Calculated properties

formula & space group & system & method & result & measured \\
\hline
Sc$_6$Zr$_2$HC$_6$O & Fm$\bar{3}$m, no. 225 & spin-orbit: if heavy & anisotropic Eliashberg theory in r²SCAN & superconducting temperature by anisotropic Eliashberg theory in r2SCAN, with any correction for spin-orbit coupling 0.0 K & - \\
Hf$_2$PbSrO$_6$ & Pmn2$_1$, no. 31 & - & DD-RSH-CAM with spin-orbit coupling & calculated excess of the least direct gap over the band gap by DD-RSH-CAM 0.29 eV & - \\
thortveitite-type yttrium pyrosilicate & - & temperature: 300 & r2SCAN & lattice thermal conductivity in its best direction at 300 K by the Boltzmann equation in r2SCAN 10.76 W/(m K); mean lattice thermal conductivity with one isotope of each element at 300 K by the Boltzmann equation in r2SCAN 8.43 W/(m K); share of the heat-carrying phonons' scattering that is by four-phonon collisions at 300 K by the Boltzmann equation in r2SCAN 15.6 %; free path beyond which half of the heat is carried at 300 K by the Boltzmann equation in r2SCAN 39.5 nm; lattice thermal conductivity along a at 300 K by the Boltzmann equation in r2SCAN 10.72 W/(m K); lattice thermal conductivity along b at 300 K by the Boltzmann equation in r2SCAN 6.23 W/(m K) & thermal conductivity 6.3 W/(m K) (polycrystal, 295 K, steady-state thermoreflectance) \\
Ti$_2$CH$_2$ & P$\bar{3}$m1, no. 164 & - & r²SCAN+D4 & energy of formation -0.9 eV/atom & - \\
NbTlSe$_3$ & P2$_1$/c, no. 14 & temperature: 600, bands: hse06, carriers: electrons, doping: 19 & phonons at Γ and the response to a field (r²SCAN+rVV10) & static permittivity, as AMSET was given it 39.3; polar phonon's effective energy 13 meV & - \\
SiOSe & I2$_1$2$_1$2$_1$, no. 24 & - & a fit to the RPA's screening (on r²SCAN's bands) & inverse range of the screening 1.22 Å⁻¹ & - \\
BaAu2Ga2 & I4/mmm & - & r²SCAN+rVV10 & volume 23 Å³/atom & - \\
InAu$_3$Ag$_2$ & R32, no. 155 & - & r2SCAN & density 14.17 g/cm³; energy above competing phases 49 meV/atom; cohesive energy 3.16 eV/atom; states at Fermi level 0.29 per eV per atom & - \\
Ni$_{11}$Zn$_2$O$_{13}$ & Immm, no. 71 & - & r²SCAN+U & energy of formation -1.3 eV/atom & - \\
Pd$_2$NaSe$_3$ & P$\bar{3}$m1, no. 164 & - & r²SCAN+rVV10 & density 5.95 g/cm³; energy above competing phases 7 meV/atom; cohesive energy 3.60 eV/atom & - \\
Zn$_2$HgTe$_3$ & Cc, no. 9 & - & HSE06 with independent particles, at long wavelengths & long-wave birefringence by independent particles on HSE06's bands 0.031; long-wave refractive index by independent particles on HSE06's bands 2.82 & - \\
Al$_2$Ti$_4$CO & P$\bar{3}$m1, no. 164 & - & r2SCAN & net moment 0.0 μB/atom & - \\
ordered AuIn$_{0.5}$Ga$_{0.5}$Te$_2$ & Pccm, no. 49 & - & strained cells' stresses (r²SCAN) & longitudinal modulus, as AMSET was given it 31 GPa & - \\
HfBeAs2 & P3m1 & - & r²SCAN+rVV10 & net moment 0.0 μB/atom & - \\
ZnSi$_2$O$_5$ & Cccm, no. 66 & - & r2SCAN & net moment 0.0 μB/atom & - \\
AlLaN$_2$ & I$\bar{4}$2d, no. 122 & - & HSE06 & net moment 0.0 μB/atom & - \\